DFT results

rev-vdW-DF2 run on 1T-titanium(II) bromide finished: formation energy = -1.11 eV/atom; vs experimental value: formation enthalpy = -405.43 kJ/mol (powder, 298 K)
hybrid DFT (HSE06) run on orthorhombic Zn3O2Se (space group Cmc21, no. 36) finished: calculated band gap = 2.14 eV
DFT (r2SCAN) run on hexagonal YPt3H (space group P63/mmc, no. 194) finished: resistivity at 300 K of a square wire 8 nm wide in r2SCAN = 14.6 μΩ cm
isotropic Eliashberg theory in r2SCAN run on orthorhombic Ba3SrPb3Si (space group Imm2, no. 44) finished: superconducting temperature by isotropic Eliashberg theory in r2SCAN = 0.0 K
DFT (r2SCAN) run on hexagonal Nb2Be3B (space group P-6m2, no. 187) finished: phonon-limited resistivity at 300 K along the best direction in r2SCAN = 12.25 μΩ cm, ratio of the highest to the lowest resistivity by direction in r2SCAN = 1.27, phonon-limited resistivity at 77 K by Ziman's formula in r2SCAN = 1.18 μΩ cm, rise of the phonon-limited resistivity with temperature at 300 K = 0.45 % per K, Drude lifetime of the electrons at 300 K in r2SCAN = 13.9 fs, plasma energy in r2SCAN = 4.96 eV
DFT (r2SCAN) run on rhombohedral Li2OsSi (space group R-3m, no. 166) finished: density = 6.93 g/cm³, energy above competing phases = 67 meV/atom, cohesive energy = 4.22 eV/atom, states at Fermi level = 0.18 per eV per atom
r2SCAN+rVV10 run on ZrSe3 (space group P21/m) finished: hole mass in the heaviest direction = 2.77 mₑ, holes' distance to the next band at their edge = 0.30 eV, electrons' least distance to the next band, among the states near their edge = 0.18 eV, holes' least distance to the next band, among the states near their edge = 0.02 eV, mean electron mass within the layers = 0.28 mₑ
hybrid DFT (HSE06) run on trigonal AgMgInBr6 (space group P312, no. 149) finished: calculated band gap = 2.78 eV
r2SCAN+rVV10 run on tetragonal RbNaO (space group P4/nmm, no. 129) finished: formation energy = -1.28 eV/atom
r2SCAN, at 300 K with vibrations run on hexagonal Tm3ScNi8Sn4 (space group P-6m2, no. 187) finished: volume at 300 K with vibrations by r2SCAN = 16.83 Å³ per atom
r2SCAN+rVV10 run on trigonal SnS2 (stannic sulfide) (space group P-31c, no. 163) finished: density = 4.15 g/cm³, energy above competing phases = 14 meV/atom, cohesive energy = 3.71 eV/atom; vs experimental value: SnS2 (P-3m1): cohesive energy = 3.49 eV per atom (heats of formation); SnS2 (α): density = 4.5 g/cm³
DFT (r2SCAN) run on tetragonal InSn2Br4Cl (space group I4/mcm, no. 140) finished: hole mass in the heaviest direction = 1.16 mₑ, density-of-states mass of the holes = 2.95 mₑ, holes' distance to the next band at their edge = 0.24 eV, holes' least distance to the next band, among the states near their edge = 0.07 eV, ratio of the heavier carrier's mean mass to the lighter one's = 1.39, mean mass of the heavier carrier = 1.09 mₑ
optB86b-vdW run on rhombohedral PtTe (space group R-3m, no. 166) finished: volume = 23.2 Å³/atom; vs experimental value: volume = 22.65 Å³/atom (diffraction)
r2SCAN+rVV10 run on orthorhombic P4S (space group Pmmn, no. 59) finished: density = 2.33 g/cm³, energy above competing phases = -4 meV/atom, cohesive energy = 3.53 eV/atom
r2SCAN+rVV10 run on monoclinic Hg2NbCl7 (space group Cm, no. 8) finished: volume = 26.7 Å³/atom
r2SCAN+rVV10 run on monoclinic K3RhCl6 (space group P21/c, no. 14) finished: net magnetic moment = 0.00 μB/atom
the Bethe-Salpeter equation (on r2SCAN's bands, from G0W0's gap) run on tetragonal LiTaO2F2 (space group I-4m2, no. 119), gap: G0W0 finished: calculated photon energy of the first bright exciton (counted from G0W0's gap) = 4.90 eV
DFT (r2SCAN) run on rhombohedral AuCrSeS (space group R3m, no. 160) finished: energy above competing phases = 8 meV/atom
r2SCAN+rVV10, from the Fermi surface run on hexagonal ScCrC2 (space group P63/mmc, no. 194) finished: mean plasma frequency = 3.44 eV
DFT (r2SCAN) run on ThUBe26 (space group F432) finished: depth of absorption at 30.4 nm by TDDFT = 81.9 nm, depth of absorption at 58.4 nm by TDDFT = 19.7 nm, reflectance at 30.4 nm by TDDFT = 0.54 %, reflectance at 58.4 nm by TDDFT = 8.5 %
r2SCAN+rVV10 run on trigonal NaCaScBr6 (space group P312, no. 149) finished: net magnetic moment = 0.00 μB/atom
DFT (PBEsol) run on orthorhombic La3Ge (space group Cmcm, no. 63) finished: logarithmic mean energy of the phonons that couple = 6.7 meV, London penetration depth without defects = 99 nm, coherence length without defects = 27 nm, spread of the superconducting gap over the Fermi surface = 23 %, product of λ and the phonons' mean square energy = 77 meV²
hybrid DFT (HSE06) run on orthorhombic Ga2O3 (gallium sesquioxide) (space group Cmc21, no. 36) finished: calculated band gap = 4.03 eV; vs experimental value: Ga2O3 (C2/m): band gap = 4.9 eV (bulk)
DFT (r2SCAN) run on LiIrPtAl (space group P4/nmm) finished: net magnetic moment = 0.00 μB/atom